Calculated properties

Task: estimate the HSE06 hybrid DFT result for CaMnIn2Cl6 (R-3, no. 148).
Answer: calculated minimum direct energy gap 4.41 eV

Q: What does HSE06 hybrid DFT give for Rb3Pm2ScTe6 (C2/m, no. 12) (remark: 4f levels left out)?
A: The calculated minimum direct energy gap is 2.44 eV.

Q: What does HSE06 hybrid DFT give for Na2Cd3Br8 (C2/m)?
A: The calculated minimum direct energy gap is 4.08 eV, the calculated electronic band gap E_g with SOC included is 3.88 eV and the calculated lowest direct energy gap with spin–orbit effects is 3.97 eV.

Q: What does HSE06 hybrid DFT give for LiCa4F10 (C2/m, no. 12)?
A: The calculated minimum direct energy gap is 3.74 eV.

Task: estimate the HSE06 hybrid DFT result for NiAl2S4 (R-3m, no. 166).
Answer: calculated minimum direct energy gap 2.17 eV

Q: What does HSE06 hybrid DFT give for CrNbO4 (C2/m, no. 12)?
A: The calculated minimum direct energy gap is 3.66 eV.
When CrNbO4 (alloy, P42/mnm) is measured, the band gap is 2.39 eV (UV-vis diffuse reflectance).

Task: estimate the HSE06 hybrid DFT result for RbSbOSe (Cc, no. 9).
Answer: calculated minimum direct energy gap 2.82 eV, calculated electronic band gap E_g with SOC included 2.60 eV and calculated lowest direct energy gap with spin–orbit effects 2.76 eV

Task: estimate the HSE06 hybrid DFT result for Na5PS4F2 (Amm2, no. 38).
Answer: calculated minimum direct energy gap 3.77 eV and calculated electronic band gap E_g with SOC included 3.68 eV

Q: What does HSE06 hybrid DFT give for Rb2AgPSe4 (P-1, no. 2)?
A: The calculated minimum direct energy gap is 2.41 eV and the calculated electronic band gap E_g with SOC included is 2.33 eV.

Q: What does HSE06 hybrid DFT give for C12H12O3 (P-1, no. 2)?
A: The calculated minimum direct energy gap is 3.10 eV and the calculated electronic band gap E_g with SOC included is 3.02 eV.

Q: What does HSE06 hybrid DFT give for Li4BiCuO6 (C2)?
A: The calculated minimum direct energy gap is 2.97 eV and the calculated electronic band gap E_g with SOC included is 2.91 eV.

Q: What does HSE06 hybrid DFT give for C3H5N9 (P-1, no. 2)?
A: The calculated minimum direct energy gap is 4.67 eV and the calculated electronic band gap E_g with SOC included is 4.53 eV.

Task: estimate the r2SCAN+U result for Sr4Fe4O11 (Pnnm, no. 58).
Answer: calculated minimum direct energy gap 0.30 eV

Q: What does HSE06 hybrid DFT give for C26H18Cl6FeN10S2 (P-1, no. 2)?
A: The calculated minimum direct energy gap is 2.59 eV and the calculated electronic band gap E_g with SOC included is 2.58 eV.

Task: estimate the HSE06 hybrid DFT result for Li3BaSr2BiSb2 (Amm2, no. 38).
Answer: calculated minimum direct energy gap 1.36 eV, calculated electronic band gap E_g with SOC included 1.01 eV and calculated lowest direct energy gap with spin–orbit effects 1.01 eV

Task: estimate the GW (G₀W₀@r2SCAN) result for Ba3P4 (Fdd2, no. 43).
Answer: calculated minimum direct energy gap 1.29 eV, quasiparticle residue at the top of the valence band 0.75, Z_CBM 0.76, calculated electronic band gap E_g with SOC included 1.29 eV and calculated lowest direct energy gap with spin–orbit effects 1.29 eV

Task: estimate the HSE06 hybrid DFT result for C13H10FNO (P-1, no. 2).
Answer: calculated minimum direct energy gap 4.16 eV and calculated electronic band gap E_g with SOC included 4.06 eV

Q: What does HSE06 hybrid DFT give for Cs2EuI4 (I4/mmm)?
A: The calculated minimum direct energy gap is 3.01 eV and the calculated electronic band gap E_g with SOC included is 2.71 eV.

Q: What does HSE06 hybrid DFT give for Co2Cr3O12 (Pbcn, no. 60)?
A: The calculated minimum direct energy gap is 2.33 eV.

Task: estimate the HSE06 hybrid DFT result for Na3Sr3Sb2P (P-62m).
Answer: calculated minimum direct energy gap 1.79 eV, calculated electronic band gap E_g with SOC included 1.71 eV and calculated lowest direct energy gap with spin–orbit effects 1.71 eV

Q: What does HSE06 hybrid DFT give for Li2CaBr4 (C2/m, no. 12)?
A: The calculated minimum direct energy gap is 5.92 eV and the calculated electronic band gap E_g with SOC included is 5.83 eV.

Task: estimate the HSE06 hybrid DFT result for CoFeF6 (P-1, no. 2).
Answer: calculated minimum direct energy gap 3.91 eV

Q: What does HSE06 hybrid DFT give for Ca2ZrRuO6 (P21/c, no. 14)?
A: The calculated minimum direct energy gap is 1.85 eV.

Q: What does r2SCAN+U+rVV10 give for Fe(CF3SO3)2·6H2O (P-1, no. 2)?
A: The calculated minimum direct energy gap is 3.77 eV.

Q: What does HSE06 hybrid DFT give for KAg2OsCl8 (P-1, no. 2)?
A: The calculated minimum direct energy gap is 0.64 eV.

Task: estimate the r2SCAN+rVV10 result for C30H34 (P-1, no. 2).
Answer: calculated minimum direct energy gap 1.73 eV

Q: What does HSE06 hybrid DFT give for BaAgScS3 (P21/m, no. 11)?
A: The calculated minimum direct energy gap is 1.79 eV and the calculated electronic band gap E_g with SOC included is 1.65 eV.

Task: estimate the HSE06 hybrid DFT result for RbMn2Br6 (C2/m, no. 12).
Answer: calculated minimum direct energy gap 0.74 eV

Task: estimate the HSE06 hybrid DFT result for K2CeEr2S6 (C2/m, no. 12) (remark: 4f levels left out).
Answer: calculated minimum direct energy gap 2.59 eV

Q: What does HSE06 hybrid DFT give for AsHSe2 (P-1, no. 2)?
A: The calculated minimum direct energy gap is 0.48 eV and the calculated electronic band gap E_g with SOC included is 0.35 eV.

Q: What does HSE06 hybrid DFT give for Na2ThTeO6 (R-3, no. 148)?
A: The calculated minimum direct energy gap is 5.43 eV, the calculated electronic band gap E_g with SOC included is 5.06 eV and the calculated lowest direct energy gap with spin–orbit effects is 5.44 eV.

Task: estimate the HSE06 hybrid DFT result for C5H2AgN5 (Pna21, no. 33).
Answer: calculated minimum direct energy gap 3.16 eV and calculated electronic band gap E_g with SOC included 3.16 eV